According to MS0, alpha-germanium(II) telluride (uniaxial [11$\bar{2}$0] strain of +3%) has a volume per atom of 26.6 Å3/atom. Measurements on unstrained GeTe (Fm-3m) find a volume of 26.81 Å³/atom (diffraction). According to PET-MAD-S 1.6+D3(BJ) (machine-learned potential), tetragonal ZnAt$_2$ (P4$_2$/nmc, tetragonal) has an elastic stiffness constant C$_{44}$ of 9.34 GPa and a polycrystalline Poisson's ratio ν (Hill average) of 0.336. At the PET-OMat-S (machine-learned potential) level, monoclinic ordered Sr$_2$MgSb$_{0.5}$As$_{1.5}$ (Cm, monoclinic) shows a K$_0$ of 37 GPa. At the DD-RSH-CAM level, rhombohedral ordered Cd$_{0.4}$Zn$_{0.6}$S$_{0.4}$Te$_{0.6}$ (R3m, rhombohedral) (+2.4% (0001) biaxial strain) shows a calculated smallest direct gap of 1.365 eV. At the rVV10 level, monoclinic Bi$_2$OSe$_2$ (C2/m, monoclinic) shows a volume per atom of 26.3 Å3/atom. According to PET-OMAD-S (machine-learned potential), tetragonal ordered AlP$_{0.25}$As$_{0.5}$Sb$_{0.25}$ (P$\bar{4}$2m, tetragonal) (remark: without LO-TO splitting) has a highest optical phonon frequency at Γ of 383 cm⁻¹. According to AM05+SOC, trigonal hafnium iron sulfide (HfFe$_5$S$_6$) (P$\bar{3}$1m, trigonal) (remark: not the ground state) has a total magnetic moment per atom of 0.49 μB/atom. According to PET-OMat-S (machine-learned potential), cubic intermetallic LaAg$_5$ (F$\bar{4}$3m, cubic) has a lowest zone-center optical phonon frequency (negative if imaginary) of 50.51 cm⁻¹. At the TASK level, monoclinic barium strontium lead selenide (Ba$_2$SrPbSe$_4$) (P2/m, monoclinic) shows an electron band mass of 0.39 m₀. According to DFT (r2SCAN), tetragonal intermetallic Nb$_3$Ru$_4$Cu (I4/mmm, tetragonal) has a volume per atom of 15.0 Å3/atom. According to DFT-LDA, hexagonal cesium cadmium phosphide (CsCdP) (P6$_3$/mmc, hexagonal) has a volume per atom of 30.2 Å3/atom. According to DFT (r2SCAN), orthorhombic GeGa$_2$O$_4$ (Ama2, orthorhombic) (+2% (010) biaxial strain) has a volume per atom of 15.0 Å3/atom. At the DFT (r2SCAN) level, monoclinic ordered In$_{0.5}$Ga$_{0.5}$Se$_{0.5}$S$_{0.5}$ (Pm, monoclinic) (remark: doubtful) shows a mean electronic dielectric constant ε$_∞$ of 7.022 and an orientationally averaged refractive index in the long-wavelength limit of 2.650. At the r2SCAN0 level, hexagonal K$_4$Na$_2$AsBi (P$\bar{6}$m2, hexagonal) shows a calculated energy band gap of 1.27 eV. According to hybrid DFT (HSE06), KZn2BO3Cl2 (R32) (+1.5% biaxial strain in the (0001) plane, other dimensions held) has a calculated smallest direct gap of 5.847 eV, a strain-induced change in total energy of 3.828 meV per atom and a mean in-plane normal stress in the tension-positive convention of 1.887 GPa. At the DFT (PBEsol) level, tetragonal lanthanum iridium aluminum boride (LaIr$_2$Al$_2$B) (P4/mmm, tetragonal) shows a volume per atom of 16.5 Å3/atom. At the DFT (PBEsol) level, cubic intermetallic HfNbCr$_4$ (F$\bar{4}$3m, cubic) shows an enthalpy of formation of -0.09 eV per atom. According to DFT (r2SCAN), tetragonal ordered ZnSn$_{0.5}$Ge$_{0.5}$P$_2$ (I$\bar{4}$, tetragonal) has a volume per atom of 21.2 Å3/atom. At the DFT (PBEsol) level, tetragonal ordered Mg$_{0.8}$Zn$_{0.2}$S$_{0.8}$Te$_{0.2}$ (I$\bar{4}$, tetragonal) shows a VRH shear modulus G of 18.31 GPa, a VRH Young's modulus of 49.50 GPa, an elastic stiffness constant C$_{11}$ of 76.41 GPa, an elastic stiffness constant C$_{12}$ of 42.12 GPa, an elastic stiffness constant C$_{13}$ of 48.78 GPa and an elastic stiffness constant C$_{33}$ of 68.70 GPa. At the DFT (r2SCAN) level, La2ScInO6 (R-3) (on the lattice of La2AlInO6) shows a lowest zone-center optical phonon frequency (negative if imaginary) of -65.40 cm⁻¹. According to HSE06+D3(BJ), monoclinic ordered Ge$_{0.5}$Sn$_{0.5}$S$_{1.5}$Se$_{0.5}$ (Pm, monoclinic) has a calculated smallest direct gap of 1.291 eV and a m$_h$* (harmonic average over directions) of 0.508 m₀. According to DFT (r2SCAN), Pt2CoAl3 (P4/mmm) has a volume per atom of 13.3 Å3/atom. According to r2SCAN-L, MoSbBi (I4/mmm) (at 1 GPa) has an electronic density of states near the Fermi level (within about 0.2 eV) of 0.559 states/eV per atom. At the DFT (r2SCAN) level, LiCu3TiTe4 (P-43m) (+3% biaxial strain in the (111) plane) shows a volume per atom of 25.9 Å3/atom.